## K4Co7O16 (space group P21)
PBEsol results
remark: without LO-TO splitting
highest phonon wavenumber at q = 0 (without LO–TO splitting): 670 cm⁻¹

## MnCo2Sn (space group Fm-3m), (111) biaxial strain, ε = +1.5%
BLYP results
net magnetic moment μ: 1.3 μB/atom
expt.: unstrained MnCo2Sn (Fm-3m): saturation moment per atom 1.27 μB (saturation magnetisation)

## KCu4S3 (space group P4/mmm)
r2SCAN results
a-axis lattice constant: 3.852 Å
c-axis lattice parameter: 9.321 Å
density: 4.676 g/cc
average distance from each atom to its closest neighbor: 2.442 Å
shortest Cu–neighbor distance in the first coordination shell: 2.295 Å
d_max from Cu to its first coordination shell: 2.979 Å
expt.: a = 3.899 Å, density 4.565 g/cm³ (tetragonal, X-ray density)

## Ti5Ta (space group P-62m)
HSE12s results
N(E) within ~0.2 eV of E_F: 0.987 states/eV per atom
isotropic shear modulus μ (Hill approximation): 48.81 GPa
modulus of elasticity (Hill average): 131.4 GPa
elastic stiffness coefficient c11: 205.8 GPa
elastic stiffness coefficient c12: 140.1 GPa
elastic stiffness coefficient c13: 79.12 GPa

## kawazulite (Bi2Te2Se), +3% uniaxial strain parallel to [11-20]
r2SCAN+D3(BJ) results
computed electronic band gap: 0.4 eV
expt.: Bi2Te2Se (R-3m): band gap 0.3 eV (n-type)

## Ba4CuPdSi6 (space group Fmm2)
PBEsol results
ΔH_f: -0.5 eV per atom

## CoMnO2F2 (space group Cmmm)
r2SCAN+rVV10 results
remark: not the ground state
density: 4.845 g/cc
average distance from each atom to its closest neighbor: 1.916 Å
a-axis lattice constant: 6.050 Å
unit-cell parameter b: 6.982 Å
c-axis lattice parameter: 2.983 Å
mean distance d_avg of the 6 nearest atoms from the Co site: 1.974 Å

## GaAl4N2As3 (space group I-4m2), constrained to the InAl4N2As3 lattice
PET-MAD-S 1.6 (machine-learned potential) results
bulk modulus B_0: 78 GPa

## BeZnGe2N4 (space group Ama2)
PET-OMAD-S (machine-learned potential) results
bulk modulus B_0: 181 GPa

## ScICl (space group P1), (001) biaxial strain, ε = +1.5%
r2SCAN+D3(BJ) results
a-axis lattice constant: 7.593 Å
unit-cell parameter b: 7.705 Å
c-axis lattice parameter: 8.026 Å
density: 3.892 g/cc
average distance from each atom to its closest neighbor: 2.680 Å
shortest Cl–neighbor distance in the first coordination shell: 2.521 Å

## Y5ScIn2O2 (space group Amm2)
HSE06 results
computed electronic band gap: 0.0 eV

## La2PtNi3 (space group R-3m), constrained to the Ca2PtNi3 lattice
r2SCAN results
N(E) within ~0.2 eV of E_F: 0.543 states/eV per atom
isotropic shear modulus μ (Hill approximation): 53.45 GPa
modulus of elasticity (Hill average): 145.4 GPa
elastic stiffness coefficient c11: 253.7 GPa
elastic stiffness coefficient c12: 137.6 GPa
elastic stiffness coefficient c13: 134.4 GPa

## C4H12Cl2CoN20 (space group P4nc), pressure: 16 GPa
r2SCAN results
mean atomic volume: 8 Å³/atom
expt.: C4H12Cl2CoN20 (P4nc) at ambient pressure: volume 10.23 Å³/atom (153 K, diffraction)

## IrCoAl2 (space group P4/mmm), +3% biaxial strain parallel to (001), zero out-of-plane strain
PBEsol+DMFT results
maximum long-time d-shell magnetic moment in the paramagnetic phase: 0.267 μB
largest instantaneous d-shell magnetic moment: 1.374 μB
quasiparticle mass enhancement: 1.553

## RbCrTe2O8 (space group P-3)
TASK results
net magnetic moment μ: 0.3 μB/atom

## Sr2LuFeO6 (space group Fm-3m), (001) biaxial strain, ε = -2%
MACE-MPA-0 (machine-learned potential) results
remark: not the ground state
energy difference ΔE with respect to the unstrained lattice: 8.416 meV/atom
mean biaxial stress (tension positive): -5.318 GPa

## rhombohedral perovskite LaGaO3
r2SCAN results
remark: doubtful
hole effective mass (harmonic mean over directions): 1.323 m₀

## K2CrSe2 (space group Ibam)
HSE06 results
remark: not the ground state; doubtful: it relaxed to a cell whose proportions differ from the given one's by over 8%
net magnetic moment μ: 0.8 μB/atom

## SrCuSeF (space group P4/nmm), -1.5% biaxial strain in the (001) plane
r2SCAN results
photon energy at which the absorption coefficient reaches 10 μm⁻¹: 3.110 eV
power reflection coefficient at 589 nm: 20.24 %
n(589 nm): 2.632
Im(ñ) at 589 nm: 0.089
n(193 nm): 2.626
Im(ñ) at 193 nm: 0.979

## Co7Ge3Si (space group P-6m2)
SevenNet-l3i5 (machine-learned potential) results
remark: without LO-TO splitting
highest phonon wavenumber at q = 0 (without LO–TO splitting): 346 cm⁻¹

## thortveitite-type Sc2Si2O7, pressure: 3 GPa
HSE06 results
electron effective mass: 1.75 m₀

## Ta4TeS7 (space group R3m)
rev-vdW-DF2 results
ΔH_f: -1.1 eV per atom

## CsPbBr3 (space group P4/mbm), +1.2% biaxial strain in the (001) plane
r2SCAN results
mean atomic volume: 41 Å³/atom
expt.: unstrained CsPbBr3 (Pnma): volume 39.66 Å³/atom (293 K, diffraction)

## Sn2Si4GeC (space group Pm), pressure: 6 GPa
r2SCAN results
a-axis lattice constant: 6.584 Å
unit-cell parameter b: 3.816 Å
c-axis lattice parameter: 6.659 Å
density: 4.599 g/cc
average distance from each atom to its closest neighbor: 2.167 Å
shortest Si–neighbor distance in the first coordination shell: 1.908 Å

## NbMoW2Ru4Co8 (space group I4mm)
SevenNet-l3i5 (machine-learned potential) results
lowest q = 0 optical phonon frequency ν_opt (minus sign if imaginary): -59.39 cm⁻¹

## Sr6Al2O (space group Fm-3m)
TM results
ΔH_f: -0.6 eV per atom

## Ir2Co5 (space group R-3m), (0001) biaxial strain, ε = +1.5%
PBEsol results
perpendicular strain ε_⊥ along the (0001) normal: -0.845 %

## Al4ZrGeS10 (space group Amm2), (100) biaxial strain, ε = -1%
r2SCAN results
hole effective mass (harmonic mean over directions): 0.582 m₀
energy difference ΔE with respect to the unstrained lattice: 1.832 meV/atom
mean biaxial stress (tension positive): -1.374 GPa

## MgHf2O5 (space group Cmcm)
HSE06 results
computed minimum direct band gap: 6.560 eV
median optical excitation energy: 11.23 eV

## Mg2HgZnS4 (space group I-42m), [100], [001] shear strain component = +2.25%
r2SCAN results
electron effective mass: 0.22 m₀

## Sc5As4S (space group I4/mmm)
r2SCAN results
density: 4.628 g/cc
average distance from each atom to its closest neighbor: 2.691 Å
a-axis lattice constant: 3.839 Å
c-axis lattice parameter: 27.10 Å
mean distance d_avg of the 6 nearest atoms from the As site: 2.715 Å

## PS2 (space group C2/m)
r2SCAN+D3(BJ) results
mean atomic volume: 21 Å³/atom